Computed values

1. TaNbN [P4/nmm]: PET-OMat-S (machine-learned potential) VRH shear modulus G 81.66 GPa, Hill-averaged Young's modulus 220.8 GPa, elastic tensor component C<sub>11</sub> 372.3 GPa, elastic tensor component C<sub>12</sub> 196.7 GPa, elastic tensor component C<sub>13</sub> 201.8 GPa, elastic tensor component C<sub>33</sub> 301.4 GPa
2. RbKTe [F-43m]: DFT-PBE VRH shear modulus G 5.85 GPa, Hill-averaged Young's modulus 15.12 GPa, max. Γ phonon freq. (computed cell) 91.20 cm^-1, formation energy referenced to the Fm-3m phases of K<sub>2</sub>Te and Rb<sub>2</sub>Te 7.302 meV atom⁻¹, Poisson's ratio (Voigt–Reuss–Hill average) 0.294, speed of sound (longitudinal, polycrystalline) 2.673 km s⁻¹
3. TiAl3-type InPd3 [I4/mmm]: PET-OMAD-S (machine-learned potential) VRH shear modulus G 49.78 GPa, Hill-averaged Young's modulus 135.4 GPa, elastic tensor component C<sub>11</sub> 210.7 GPa, elastic tensor component C<sub>12</sub> 113.4 GPa, elastic tensor component C<sub>13</sub> 151.8 GPa, elastic tensor component C<sub>33</sub> 197.3 GPa
4. cubic YSn<sub>3</sub>: PET-OMAD-S (machine-learned potential) VRH shear modulus G 9.10 GPa, Hill-averaged Young's modulus 25.98 GPa, elastic tensor component C<sub>11</sub> 61.04 GPa, elastic tensor component C<sub>12</sub> 59.83 GPa, elastic tensor component C<sub>44</sub> 27.46 GPa, max. Γ phonon freq. (computed cell) 151.7 cm^-1
5. A15 Ti<sub>3</sub>Pt: PET-OMAD-S (machine-learned potential) VRH shear modulus G 74.34 GPa, Hill-averaged Young's modulus 191.6 GPa, elastic tensor component C<sub>11</sub> 247.3 GPa, elastic tensor component C<sub>12</sub> 103.1 GPa, elastic tensor component C<sub>44</sub> 75.87 GPa, Poisson's ratio (Voigt–Reuss–Hill average) 0.289
6. LiAsF6 [R-3]: DFT-PBEsol VRH shear modulus G 17.66 GPa, Hill-averaged Young's modulus 40.15 GPa, elastic tensor component C<sub>11</sub> 35.12 GPa, elastic tensor component C<sub>12</sub> -1.26 GPa, elastic tensor component C<sub>13</sub> 14.10 GPa
7. Ta<sub>2</sub>B [P-3m1]: PET-OMat-S (machine-learned potential) VRH shear modulus G 91.86 GPa, Hill-averaged Young's modulus 240.1 GPa, elastic tensor component C<sub>11</sub> 384.9 GPa, elastic tensor component C<sub>12</sub> 112.5 GPa, elastic tensor component C<sub>13</sub> 114.4 GPa, elastic tensor component C<sub>33</sub> 415.0 GPa
8. NbAs<sub>2</sub> [C2/m]: PET-OMAD-S (machine-learned potential) VRH shear modulus G 74.25 GPa, Hill-averaged Young's modulus 185.6 GPa, Poisson's ratio (Voigt–Reuss–Hill average) 0.250, speed of sound (longitudinal, polycrystalline) 5.424 km s⁻¹, transverse elastic wave velocity in the polycrystal 3.133 km s⁻¹, Debye temperature (elastic) 396.9 K
9. Cd<sub>2</sub>HgS<sub>3</sub> [Imm2]: DFT-PBEsol VRH shear modulus G 16.94 GPa, Hill-averaged Young's modulus 46.50 GPa, Poisson's ratio (Voigt–Reuss–Hill average) 0.372, speed of sound (longitudinal, polycrystalline) 3.803 km s⁻¹, transverse elastic wave velocity in the polycrystal 1.714 km s⁻¹
10. cubic BaCl<sub>2</sub>: DFT-PBEsol VRH shear modulus G 13.13 GPa, Hill-averaged Young's modulus 34.87 GPa, elastic tensor component C<sub>11</sub> 56.67 GPa, elastic tensor component C<sub>12</sub> 22.21 GPa, elastic tensor component C<sub>44</sub> 10.94 GPa, max. Γ phonon freq. (computed cell) 190.3 cm^-1
11. ordered BeTe<sub>0.5</sub>S<sub>0.5</sub> [P-4m2]: DFT (LDA) VRH shear modulus G 53.63 GPa, Hill-averaged Young's modulus 131.2 GPa, max. Γ phonon freq. (computed cell) 628.4 cm^-1, Poisson's ratio (Voigt–Reuss–Hill average) 0.224, speed of sound (longitudinal, polycrystalline) 5.963 km s⁻¹, transverse elastic wave velocity in the polycrystal 3.557 km s⁻¹
12. CuAu-ordered GaAlN2 [P-4m2], +1% biaxial strain in the (001) plane: DFT-PBEsol VRH shear modulus G 110.5 GPa, Hill-averaged Young's modulus 277.4 GPa, elastic tensor component C<sub>11</sub> 371.2 GPa, elastic tensor component C<sub>12</sub> 50.82 GPa, elastic tensor component C<sub>13</sub> 149.4 GPa
13. ordered Sn<sub>0.375</sub>Si<sub>0.625</sub> [P-4m2]: GFN1-xTB (tight binding) VRH shear modulus G 28.01 GPa, Hill-averaged Young's modulus 74.37 GPa, elastic tensor component C<sub>11</sub> 112.8 GPa, elastic tensor component C<sub>12</sub> 41.25 GPa, elastic tensor component C<sub>13</sub> 59.13 GPa, elastic tensor component C<sub>33</sub> 102.0 GPa
14. ordered Sc<sub>0.5</sub>Ga<sub>0.5</sub>N [P3m1], fixed ScInN<sub>2</sub> cell: DFT-PBE VRH shear modulus G 56.81 GPa, Hill-averaged Young's modulus 138.4 GPa, elastic tensor component C<sub>11</sub> 164.4 GPa, elastic tensor component C<sub>12</sub> 42.91 GPa, elastic tensor component C<sub>13</sub> 44.59 GPa
15. stannite-type Cu<sub>2</sub>ZnGeSe<sub>4</sub>: PET-OMAD-S (machine-learned potential) VRH shear modulus G 26.40 GPa, Hill-averaged Young's modulus 69.99 GPa, elastic tensor component C<sub>11</sub> 88.09 GPa, elastic tensor component C<sub>12</sub> 56.42 GPa, elastic tensor component C<sub>13</sub> 56.24 GPa, elastic tensor component C<sub>33</sub> 87.95 GPa
16. CdP<sub>2</sub>O<sub>6</sub> [P-31m]: PET-OMat-S (machine-learned potential) VRH shear modulus G 78.29 GPa, Hill-averaged Young's modulus 201.5 GPa, elastic tensor component C<sub>11</sub> 402.2 GPa, elastic tensor component C<sub>12</sub> 133.0 GPa, elastic tensor component C<sub>13</sub> 67.45 GPa, elastic tensor component C<sub>33</sub> 193.0 GPa
17. cubic ZnSe: DFT-PBEsol VRH shear modulus G 28.71 GPa, Hill-averaged Young's modulus 75.19 GPa, E − E<sub>WZ</sub> -4.43 meV atom⁻¹, Poisson's ratio (Voigt–Reuss–Hill average) 0.309, speed of sound (longitudinal, polycrystalline) 4.401 km s⁻¹; vs experiment: shear modulus 29 GPa (polycrystal, 298 K), Young's modulus 70.3 GPa, Poisson's ratio 0.28 (polycrystal, CVD), longitudinal speed of sound 4.58 km/s
18. LiBaSb [P6<sub>3</sub>/mmc]: PET-OMAD-S (machine-learned potential) VRH shear modulus G 23.40 GPa, Hill-averaged Young's modulus 56.03 GPa, elastic tensor component C<sub>11</sub> 67.93 GPa, elastic tensor component C<sub>12</sub> 15.28 GPa, elastic tensor component C<sub>13</sub> 18.21 GPa, elastic tensor component C<sub>33</sub> 43.13 GPa
19. HfZrCSi [P4/mmm]: MACE-MPA-0 (machine-learned potential) VRH shear modulus G 96.16 GPa, Hill-averaged Young's modulus 238.5 GPa, elastic tensor component C<sub>11</sub> 275.6 GPa, elastic tensor component C<sub>12</sub> 154.1 GPa, elastic tensor component C<sub>13</sub> 44.77 GPa, elastic tensor component C<sub>33</sub> 340.1 GPa
20. w-BN [P6<sub>3</sub>mc], (10-10) plane strained biaxially by -2.4%: DFT-PBEsol VRH shear modulus G 417.8 GPa, Hill-averaged Young's modulus 957.4 GPa, E<sub>strained</sub> − E<sub>unstrained</sub> 23.37 meV atom⁻¹, ⟨σ<sub>∥</sub>⟩ (tension positive) -27.61 GPa, Poisson's ratio (Voigt–Reuss–Hill average) 0.146; vs experiment: unstrained BN (cubic, F-43m): shear modulus 409 GPa (isotropic average), Poisson's ratio 0.15; unstrained BN (phase not stated): Young's modulus 85.91 GPa (ceramic, 296 K, hot-pressed, parallel orientation)
21. ScAl3N4 [Pm-3m]: DFT (LDA) VRH shear modulus G 204.9 GPa, Hill-averaged Young's modulus 484.9 GPa, max. Γ phonon freq. (computed cell) 722.1 cm^-1, formation energy referenced to the Fm-3m phases of ScN and AlN 169.9 meV atom⁻¹, Poisson's ratio (Voigt–Reuss–Hill average) 0.183, speed of sound (longitudinal, polycrystalline) 11.22 km s⁻¹
22. Al2PAs [R3m]: PET-OMAD-S (machine-learned potential) VRH shear modulus G 38.62 GPa, Hill-averaged Young's modulus 98.93 GPa, elastic tensor component C<sub>11</sub> 135.1 GPa, elastic tensor component C<sub>12</sub> 50.48 GPa, elastic tensor component C<sub>13</sub> 40.78 GPa, elastic tensor component C<sub>33</sub> 143.1 GPa
23. B2 CsBr: PET-OMAD-S (machine-learned potential) VRH shear modulus G 9.08 GPa, Hill-averaged Young's modulus 22.76 GPa, elastic tensor component C<sub>11</sub> 30.14 GPa, elastic tensor component C<sub>12</sub> 8.05 GPa, elastic tensor component C<sub>44</sub> 7.96 GPa, Poisson's ratio (Voigt–Reuss–Hill average) 0.254; vs experiment: shear modulus 8.8 GPa (cubic, polycrystal, 293 K), Young's modulus 22 GPa, C11 30.63 GPa (CsCl type, single crystal, 298 K), C12 8.4 GPa (CsCl type, single crystal, 298 K), C44 7.5 GPa (CsCl type, single crystal, 298 K), Poisson's ratio 0.266 (polycrystal, 293 K, Hill average computed from single-crystal elastic constants)
24. NiAs-type SnCu [P6<sub>3</sub>/mmc]: PET-MAD-S 1.6 (machine-learned potential) VRH shear modulus G 6.34 GPa, Hill-averaged Young's modulus 18.50 GPa, elastic tensor component C<sub>11</sub> 76.18 GPa, elastic tensor component C<sub>12</sub> 69.16 GPa, elastic tensor component C<sub>13</sub> 79.73 GPa, elastic tensor component C<sub>33</sub> 119.6 GPa
25. ordered Si<sub>0.5</sub>Ge<sub>0.5</sub> [R-3m]: DFT-PBEsol VRH shear modulus G 56.15 GPa, Hill-averaged Young's modulus 136.9 GPa, elastic tensor component C<sub>11</sub> 163.9 GPa, elastic tensor component C<sub>12</sub> 44.97 GPa, elastic tensor component C<sub>13</sub> 35.55 GPa
26. ordered Ba<sub>0.5</sub>Ca<sub>0.5</sub>S [P4/mmm]: DFT-PBEsol VRH shear modulus G 30.72 GPa, Hill-averaged Young's modulus 77.02 GPa, max. Γ phonon freq. (computed cell) 246.7 cm^-1, formation energy referenced to the Fm-3m phases of CaS and BaS 119.0 meV atom⁻¹, Poisson's ratio (Voigt–Reuss–Hill average) 0.254, speed of sound (longitudinal, polycrystalline) 5.067 km s⁻¹
27. β-cristobalite SiO2 [I-42d]: DFT-PBEsol VRH shear modulus G 27.65 GPa, Hill-averaged Young's modulus 57.66 GPa, energy relative to the P3121 phase -3.96 meV atom⁻¹, Poisson's ratio (Voigt–Reuss–Hill average) 0.043, speed of sound (longitudinal, polycrystalline) 5.169 km s⁻¹; vs experiment: SiO2 (amorphous): Young's modulus 75 GPa (298 K), Poisson's ratio 0.17; SiO2 (amorphous, silica glass): shear modulus 31.2 GPa; SiO2 (quartz, P3121): longitudinal speed of sound 5736 m/s
28. perovskite KMgF<sub>3</sub>: DFT-PBE VRH shear modulus G 43.08 GPa, Hill-averaged Young's modulus 106.3 GPa, elastic tensor component C<sub>11</sub> 122.5 GPa, elastic tensor component C<sub>12</sub> 38.74 GPa, elastic tensor component C<sub>44</sub> 43.89 GPa; vs experiment: shear modulus 47 GPa (cubic perovskite), C11 138.5 GPa (298 K, ultrasonic pulse superposition), C12 44.1 GPa (298 K, ultrasonic pulse superposition), C44 49.83 GPa
29. NaCl-type SrS, 1 GPa: DFT-PBEsol VRH shear modulus G 35.87 GPa, Hill-averaged Young's modulus 89.12 GPa, elastic tensor component C<sub>11</sub> 134.0 GPa, elastic tensor component C<sub>12</sub> 19.39 GPa, elastic tensor component C<sub>44</sub> 25.97 GPa
30. A15 V<sub>3</sub>Ir [Pm-3n]: PET-OMAD-S (machine-learned potential) VRH shear modulus G 111.1 GPa, Hill-averaged Young's modulus 288.0 GPa, elastic tensor component C<sub>11</sub> 407.5 GPa, elastic tensor component C<sub>12</sub> 149.0 GPa, elastic tensor component C<sub>44</sub> 100.4 GPa, Poisson's ratio (Voigt–Reuss–Hill average) 0.296
31. Ru2RhAl3 [P-3m1]: DFT-PBEsol VRH shear modulus G 122.2 GPa, Hill-averaged Young's modulus 309.0 GPa, max. Γ phonon freq. (computed cell) 341.3 cm^-1, formation energy referenced to the Pm-3m phases of RuAl and RhAl -26.56 meV atom⁻¹, Poisson's ratio (Voigt–Reuss–Hill average) 0.264, speed of sound (longitudinal, polycrystalline) 6.847 km s⁻¹
32. InB<sub>2</sub>N<sub>2</sub>P [I-4m2]: DFT-PBEsol VRH shear modulus G 118.1 GPa, Hill-averaged Young's modulus 293.1 GPa, elastic tensor component C<sub>11</sub> 361.3 GPa, elastic tensor component C<sub>12</sub> 48.70 GPa, elastic tensor component C<sub>13</sub> 127.7 GPa, elastic tensor component C<sub>33</sub> 380.6 GPa